Task: estimate the HSE03 result for Mg2CdZnO4 (P4/mmm).
Answer: computed band gap 1.6 eV

Q: What does rigid-ion Morse (force field) give for SnGe$_{2}$O$_{6}$ (P1, triclinic) (P1 ordering, 67% unlike pairs)?
A: The energy relative to the C2 ordering with 67% unlike pairs is 0.007 meV per atom.

Task: estimate the PET-OMAD-S (machine-learned potential) result for TlGaO2 (Fd-3m) (at 5 GPa).
Answer: volume per atom 17 A^3/atom

Task: estimate the PBEsol result for Cd$_{2}$ZnSeTe$_{2}$ (P3m1, trigonal) (-1.6% biaxial strain parallel to (10$\bar{1}$0)).
Answer: lattice parameter c 21.29 Å, density ρ 5.838 g/cc, avg. NN distance r$_{NN}$ 2.629 Å, smallest first-neighbour distance of cadmium 2.613 Å, longest Cd bond length in the first coordination shell 2.788 Å and out-of-plane strain ε$_{⊥}$ for the (10$\bar{1}$0) orientation 1.654 %

Q: What does LDA give for MgZnNBr (R3m, rhombohedral) (0.5 GPa)?
A: The electron effective mass is 0.15 m_e.

Q: What does HSE06 give for C$_{3}$Si (P$\bar{4}$m2, tetragonal) (+2% biaxial strain parallel to (001))?
A: The computed band gap is 2.6 eV.

Q: What does PBE give for LaCuZr2O6 (P4/mmm)?
A: The computed band gap is 0.8 eV.

Task: estimate the WC result for LaZn$_{3}$C$_{2}$ (P6/mmm, hexagonal) (remark: without LO-TO splitting).
Answer: highest phonon wavenumber at q = 0 (without LO–TO splitting) 359 cm-1

Q: What does PBE+D3 give for InBNP (P3m1, trigonal)?
A: The incompressibility is 130 GPa.

Task: estimate the mBJ result for zinc silicon nitride (P3m1, trigonal).
Answer: m$_{h}$* (harmonic average over directions) 0.835 m_e

Task: estimate the GFN1-xTB (tight binding) result for ordered Ga$_{0.375}$Al$_{0.625}$As (P3m1, trigonal) (+2.4% biaxial strain parallel to (11$\bar{2}$0)).
Answer: volume per atom 23 A^3/atom

Q: What does PBE give for Rb$_{2}$AuInBr$_{6}$ (Fm$\bar{3}$m, cubic)?
A: The cell length a is 11.10 Å, the density ρ is 4.671 g/cc and the avg. NN distance r$_{NN}$ is 3.003 Å.

Q: What does PBE give for Ba2SrZr2SnO9 (P3m1) (+1% biaxial strain in the (0001) plane)?
A: The electron effective mass is 0.83 m_e.

Q: What does PBE give for a sheet of WTe2 (-0.8% uniaxial strain in its plane, at right angles to a shortest lattice vector)?
A: The total energy per atom referenced to zero strain is 0.646 meV per atom and the uniaxial membrane stress (negative in compression) is -0.701 N/m.

Q: What does PBE give for Mn$_{2}$CrCP (Cmcm, orthorhombic)?
A: The cell length a is 3.048 Å, the unit-cell edge length b is 9.636 Å and the lattice parameter c is 7.187 Å.

Q: What does PET-OMat-S (machine-learned potential) give for Ga3AlAs3Sb (P3m1) (-2.4% biaxial strain in the (10-10) plane)?
A: The volume per atom is 25 A^3/atom.

Q: What does PBEsol give for HTT La$_{2}$NiO$_{4}$?
A: The volume per atom is 14 A^3/atom.
In the lab, it shows a volume of 13.52 Å³/atom (diffraction).

Task: estimate the SevenNet-0 (machine-learned potential) result for Ti$_{2}$Mo$_{2}$Co$_{5}$Ni (P4/mmm, tetragonal) (remark: without LO-TO splitting).
Answer: highest phonon wavenumber at q = 0 (without LO–TO splitting) 246 cm-1

Task: estimate the SCAN result for LuSbO$_{4}$ (P2$_{1}$2$_{1}$2, orthorhombic).
Answer: electron effective mass 0.37 m_e

Task: estimate the r2SCAN result for aluminum nitride (F$\bar{4}$3m, cubic) (+1.6% biaxial strain parallel to (110)).
Answer: computed band gap 3.8 eV
In experiments on unstrained AlN (zincblende, F-43m), the band gap is 5.34 eV.

Q: What does PET-OMAD-S (machine-learned potential) give for Zn$_{3}$S$_{2}$Te (P3m1, trigonal) (remark: without LO-TO splitting)?
A: The highest phonon wavenumber at q = 0 (without LO–TO splitting) is 330 cm-1.

Task: estimate the PBE result for ordered In$_{0.5}$Al$_{0.5}$Sb (P$\bar{4}$m2, tetragonal) (-2.25% (001) biaxial strain, out-of-plane dimension fixed).
Answer: computed band gap 0.5 eV

Q: What does rSCAN give for ordered Si$_{0.5}$Ge$_{0.5}$ (Pmma, orthorhombic) (-2% biaxial strain parallel to (100))?
A: The computed E$_{g}$^dir is 0.411 eV.

Task: estimate the r2SCAN result for Mo$_{4}$GaSe$_{8}$ (F$\bar{4}$3m, cubic) (+1% biaxial strain parallel to (111)) (remark: doubtful: the cells may differ in a second way, such as a distortion that only some of them made, so their differences needn't come from the stated change).
Answer: computed band gap 0.4 eV

Task: estimate the PBE result for ordered YTa$_{0.5}$Nb$_{0.5}$O$_{4}$ (C222, orthorhombic) (1.5 GPa).
Answer: longest O bond length in the first coordination shell 2.157 Å and relative change in volume ΔV/V$_{0}$ -0.949 %

Q: What does AM05 give for lithium metathioborate (R3m, rhombohedral) (8 GPa)?
A: The m$_{h}$* (harmonic average over directions) is 0.787 m_e.

Task: estimate the PBE+D3(BJ) result for ordered ZrS$_{0.5}$Se$_{1.5}$ (P3m1, trigonal).
Answer: density ρ 5.281 g/cc, avg. NN distance r$_{NN}$ 2.659 Å, cell length a 3.633 Å and average distance from the Zr site to its 6 nearest neighbors 2.672 Å

Task: estimate the PBEsol result for ordered Cd$_{0.6}$Zn$_{0.4}$S$_{0.6}$Se$_{0.4}$ (R3m, rhombohedral) (ε = -4.5% along [1$\bar{1}$00], all other strain components zero).
Answer: electron effective mass 0.11 m_e

Q: What does PBEsol give for rock salt magnesium oxide (-1.5% biaxial strain parallel to (111))?
A: The computed E$_{g}$^dir is 4.832 eV.
Measurements on unstrained MgO (Fm-3m) find a band gap of 7.8 eV.

Q: What does LDA give for Ga4AlIn3P8 (R3m)?
A: The elastic tensor component C$_{33}$ is 161.8 GPa, the elastic tensor component C$_{44}$ is 38.99 GPa, the Poisson's ratio (Voigt–Reuss–Hill average) is 0.271, the Vickers hardness (empirical model) is 6.629 GPa, the longitudinal wave velocity of the polycrystalline aggregate is 5.680 km s⁻¹ and the transverse wave speed c$_{T}$ in a polycrystalline solid is 3.184 km s⁻¹.

Q: What does revPBE give for PdNi$_{3}$Ge$_{4}$ (Pm, monoclinic) (under uniaxial strain of -2.4% in the [100] direction)?
A: The volume per atom is 15 A^3/atom.

Q: What does PBEsol give for VTaMoC3 (P3m1)?
A: The computed band gap is 0.0 eV.